{"formula": "BaMg2P2", "sg": "P-3m1", "case": "(11-20) surface, 6.6 Å film", "xc": "PBE0@PBE", "theoretical Eg [eV]": 2.17}
{"formula": "TaNb5N6", "sg": "#189", "xc": "RPBE", "theoretical Eg [eV]": 0.00}
{"formula": "HfSTe", "sg": "P3m1", "case": "sheet, 1 layer", "xc": "DFT-LDA", "theoretical Eg [eV]": 0.00}
{"formula": "MgZnO2", "sg": "P3m1", "case": "(11-20) surface, 8.2 Å film", "xc": "DFT (PBEsol)", "theoretical Eg [eV]": 2.11, "experiment": "Mg0.5Zn0.5O (alloy): band gap = 4.5 eV (film)"}
{"formula": "hexagonal diamond silicon", "xc": "HSE06@PBE", "theoretical Eg [eV]": 1.01, "experiment": "band gap = 1.2 eV (4-layer polytype, optical transmission)"}
{"formula": "VGeO4", "sg": "#65", "xc": "DFT (PBE)", "theoretical Eg [eV]": 0.00}
{"formula": "HfTiTa4Nb2C8", "sg": "#2", "xc": "LAK", "theoretical Eg [eV]": 0.00}
{"formula": "hieratite (potassium hexafluorosilicate)", "case": "(110) slab, 8.6-Å-thick slab", "xc": "PBE0@PBE", "theoretical Eg [eV]": 9.66, "experiment": "bulk K2SiF6 (Fm-3m): optical gap = 9.6 eV (powder, 7.3 K, exciton peak in synchrotron VUV luminescence excitation spectrum)"}
{"formula": "GaAl5Sb6", "sg": "#25", "xc": "HSE06@PBE", "theoretical Eg [eV]": 1.52}
{"formula": "β-tin-type indium antimonide(100) surface", "case": "17.4-Å-thick slab", "xc": "DFT-LDA", "theoretical Eg [eV]": 0.00, "experiment": "bulk InSb (F-43m): band gap = 0.16 eV"}
{"formula": "PdTa2S2Se4", "sg": "#8", "case": "sheet, number of layers: 2", "xc": "PBE+D3(BJ)", "theoretical Eg [eV]": 0.00}
{"formula": "alpha-bismuth selenide", "case": "sheet, number of layers: 3", "xc": "HSE06@PBE", "theoretical Eg [eV]": 0.71, "experiment": "Bi2Se3 (tetradymite-type, 2 quintuple layers, R-3m): optical gap = 0.8 eV (few layers, film, 2 layers, optical absorption)"}
{"formula": "BTaO4", "sg": "#141", "xc": "HSE06@PBE", "theoretical Eg [eV]": 5.61}
{"formula": "MnNiTe2(11-20) surface", "sg": "#166", "case": "5.7-Å-thick slab", "xc": "AM05", "theoretical Eg [eV]": 0.00}
{"formula": "CsRbCl2", "sg": "P4/mmm", "xc": "HSE06@PBE", "theoretical Eg [eV]": 6.09}
{"formula": "MoW2O9", "sg": "#65", "xc": "HSE03", "theoretical Eg [eV]": 1.00}
{"formula": "InGaO2", "sg": "#160", "case": "sheet, number of layers: 4", "xc": "r2SCAN+D3(BJ)", "theoretical Eg [eV]": 0.00}
{"formula": "Ta2NbVN4", "sg": "#38", "xc": "DFT (PBE)", "theoretical Eg [eV]": 0.00}
{"formula": "germanium nitride", "case": "(0001) film, around 8 angstroms thick, outermost nitrogen swapped out for phosphorus", "xc": "HSE06@PBE", "theoretical Eg [eV]": 2.09}
{"formula": "Sr2ZnN2", "sg": "#69", "xc": "r2SCAN meta-GGA", "theoretical Eg [eV]": 1.10}
{"formula": "tin dioxide", "case": "(001) film, around 8 angstroms thick, outermost tin swapped out for vanadium", "xc": "DFT (PBE)", "theoretical Eg [eV]": 0.53}
{"formula": "Cs2PdHgI5Cl", "sg": "#42", "xc": "DFT (PBE)", "theoretical Eg [eV]": 1.10}
{"formula": "zinc silicon nitride(11-20) surface", "sg": "#156", "case": "6.1-Å-thick slab", "xc": "DFT (PBEsol)", "theoretical Eg [eV]": 1.34}
{"formula": "silica", "sg": "#20", "xc": "PBE0@PBE", "theoretical Eg [eV]": 8.29, "experiment": "SiO2 (amorphous, fused silica): band gap = 9.0 eV (298 K)"}
{"formula": "HAlO2", "case": "sheet", "xc": "DFT (PBEsol)", "theoretical Eg [eV]": 4.35}
{"formula": "NiZnAl2(100) surface", "sg": "#11", "case": "6.2-Å-thick slab", "xc": "BLYP", "theoretical Eg [eV]": 0.00}
{"formula": "InAlS3", "sg": "#161", "xc": "DFT (PBEsol)", "theoretical Eg [eV]": 1.59}
{"formula": "Ti2ZnSn(110) surface", "sg": "#47", "case": "11.8-Å-thick slab", "xc": "PW91", "theoretical Eg [eV]": 0.00}
{"formula": "Sr2ZrTiO6", "sg": "#38", "xc": "PBE0", "theoretical Eg [eV]": 5.17}
{"formula": "Cs3KAg4O4", "sg": "#44", "xc": "AM05", "theoretical Eg [eV]": 1.54}
{"formula": "CaZrSb2", "sg": "R-3m", "xc": "PBE+rVV10L", "theoretical Eg [eV]": 0.00}
{"formula": "Bi2Te2Se", "sg": "#160", "xc": "RPBE+D3", "theoretical Eg [eV]": 0.54, "experiment": "Bi2Te2Se (kawazulite, rhombohedral tetradymite-type, R-3m): band gap = 0.28 eV (295 K, infrared transmission)"}